When bismuthinite (Bi2S3) in Pnma is calculated with r²SCAN, the highest zone-centre vibration of the computed cell is 305.1 cm⁻¹.
We ran r²SCAN on the w-BN(10-10) surface in P63mc, hexagonal (4.4 Å film) and found that its surface energy is -0.3 J/m².
We ran GGA-PBE on HfZr2N3 in I4/mmm, tetragonal and found that its elastic constant C33 is 544.9 GPa, its elastic constant C44 is 119.0 GPa, its Poisson's ratio (Hill average) is 0.251, its longitudinal speed of sound in a polycrystal is 7.022 km/s, its transverse speed of sound in a polycrystal is 4.051 km/s and its elastic Debye temperature is 585.1 K.
When SrPbF4 in R-3m is calculated with SevenNet-0 (machine-learned potential), the lowest optical phonon at the zone centre (negative if imaginary) is 65.30 cm⁻¹.
We ran GGA-PBE on the ordered Mg0.5Zn0.5O(11-20) surface in P3m1, trigonal (8.2 Å film) and found that its electron affinity is 3.3 eV.
We ran SevenNet-0 (machine-learned potential) on MoCrSi2 in P21, monoclinic and found that its lowest optical phonon at the zone centre (negative if imaginary) is 99.45 cm⁻¹.
When N substituting for O (site 2 of 7) in La2Ti2O7 in Cmc21 (7.14% N) is calculated with LDA, the net spin moment of the cell is 1 μB and the largest spin moment on one atom is 0.796 μB.
When the (001) surface of CoCu2 in I4/mmm (22.0 Å film) is calculated with r²SCAN, the net magnetic moment is 0.6 μB per atom.
When a two-dimensional (2D) nanosheet of ordered InSe0.5S0.5 in R3m, rhombohedral (2 layers) is calculated with PBE+D3(BJ) (remark: doubtful), the electron affinity is 4.8 eV.
We ran PBE+D3 on the alpha-quartz SiO2(0001) surface (7.3 Å film) (remark: doubtful: it includes the strain energy of another functional's geometry) and found that its surface energy is 2.4 J/m². When SiO2 (quartz, P3121) is measured, the mean surface energy is 0.78 J/m² (powder).
We ran PET-OMAD-S (machine-learned potential) on the θ-TaN(11-20) surface (8.9 Å film) and found that its surface energy is 3.0 J/m².
We ran r²SCAN on a (100) film of MnCoF4 (about 10 Å thick ({110} on the underlying tetragonal axes), with H for the outermost F) and found that its density of states within about 0.2 eV of the Fermi level is 0.252 states/eV per atom, its spin polarisation near the Fermi level is -47.81 % and its largest spin moment on one atom is 4.236 μB.
We ran PET-OMAD-S (machine-learned potential) on the CuAl3(010) surface in C2/m, monoclinic (9.8 Å film) and found that its surface energy is 1.1 J/m².
We ran PBE+D3(BJ) on PdTaNbS6 in Cm, monoclinic and found that its density of states within about 0.4 eV of the Fermi level is 0.161 states/eV per atom.
We ran r2SCAN+D3(BJ) on ordered Sn0.5Ge0.5Se2 in P-3m1, trigonal (remark: doubtful) and found that its density of states within about 0.4 eV of the Fermi level is 0.159 states/eV per atom.
When the (11-20) surface of MgCuZnO3 in P3m1 (9.6 Å film) is calculated with GGA-PBEsol, the surface energy is 1.0 J/m².
We ran GGA-PBEsol on a neutral O interstitial (O_i) in CsLiSO4 in P63, hexagonal (28-atom cell) and found that its calculated widest gap near the Fermi level is 3.777 eV and its calculated gap between filled and empty levels is 3.777 eV.
When Sr substituting for Ba in cubic BaSnO3 in Pm-3m (1 in 8) is calculated with PET-OMat-S+D3(BJ) (machine-learned potential), the substitution energy is 0.0 eV.
We ran GGA-PBEsol on the InAlNSb(11-20) surface in P3m1, trigonal (7.8 Å film) and found that its mean distance to the nearest neighbour is 2.107 Å, its distance between the film's outermost nuclei is 7.391 Å and its shortest distance between two atoms is 1.800 Å.
We ran LDA on the rock salt ScN(001) surface (18.0 Å film) and found that its calculated band gap is 0.0 eV. In experiments on bulk ScN (Fm-3m), the band gap is 0.9 eV.
We ran GGA-PBE on a slab model of the (110) surface of TiO2 (about 8 Å thick, with Se for the outermost O) and found that its density of states within about 0.2 eV of the Fermi level is 0.587 states/eV per atom, its spin polarisation near the Fermi level is 59.96 % and its largest spin moment on one atom is 0.450 μB.
We ran GGA-PBEsol on Ta2MoSi6 in C222, orthorhombic and found that its lattice constant a is 4.690 Å, its lattice constant b is 8.210 Å, its lattice constant c is 6.522 Å, its density is 8.283 g/cm³, its mean distance to the nearest neighbour is 2.546 Å and its shortest distance between two atoms is 2.530 Å.
When the ordered PbS0.8Te0.2(110) surface in I4/m, tetragonal (13.4 Å film) is calculated with HSE06@PBE, the electron affinity is 3.3 eV.
We ran GGA-PBE on the GeSi2N4(010) surface in P21/m, monoclinic (4.4 Å film) and found that its calculated smallest direct gap is 0.783 eV.
When Si4Ge3C in Cm is calculated with GFN1-xTB (tight binding), the density of states within about 0.4 eV of the Fermi level is 0.147 states/eV per atom and the energy of mixing from SiGe and SiC in the P63mc structure is 148.1 meV/atom.
When an Al-for-Mo substitution (Al_Mo) (next to 6 Se) in ordered MoSe1.5Te0.5 in P3m1, trigonal (1 in 8) is calculated with LDA, the calculated widest gap near the Fermi level is 0.524 eV and the calculated gap between filled and empty levels is 0.000 eV. Measurements on MoSe1.5Te0.5 (alloy, P63/mmc) find an optical gap of 1.42 eV (1 layer, photoluminescence peak).
We ran r²SCAN on cubic perovskite RbMgF3 in Pm-3m, cubic and found that its calculated widest gap near the Fermi level is 8.314 eV and its calculated gap between filled and empty levels is 8.314 eV.
When an O-for-N substitution (O_N) (site 1 of 2) in Hf3CN2 in C2/c, monoclinic (1 in 12) is calculated with SevenNet-l3i5 (machine-learned potential), the substitution energy is -1.1 eV.
We ran SevenNet-l3i5 (machine-learned potential) on a Cd-for-Ga substitution (Cd_Ga) in CuPt-ordered Ga0.5Al0.5As (1 in 7) and found that its substitution energy is 0.5 eV.
When Zn2Sn2As3P in C2, monoclinic is calculated with GGA-PBEsol, the highest zone-centre vibration of the computed cell is 320.6 cm⁻¹ and the energy of mixing from ZnSnAs2 and ZnSnP2 in the I-42d structure is 1.988 meV/atom.
When the NiPt(100) surface in C2/m, monoclinic (17.4 Å film) is calculated with MEAM (force field), the surface energy is 1.7 J/m².
When the ordered Ga0.2Al0.8P(100) surface in I-4m2, tetragonal (7.8 Å film) is calculated with r²SCAN (remark: doubtful: it includes the strain energy of another functional's geometry), the surface energy is 1.0 J/m².